Calculated properties

compound	space group	system	functional	volume [Å³ per atom]	measured
monoclinic Al5As5InSb	Cm	-	DFT (r2SCAN)	24.8	-
Al2TeO6	P-31m	-	hybrid DFT (HSE06)	9.2	-
hexagonal Ga2GdLaNi4	P-6m2	under an applied pressure of 4 GPa	PET-OMat-S (machine-learned potential)	16.8	-
B2 RuV	Pm-3m	under an applied pressure of 16 GPa	hybrid DFT (HSE06)	12.5	RuV (Pm-3m) at ambient pressure: volume 13.50 Å³/atom (diffraction)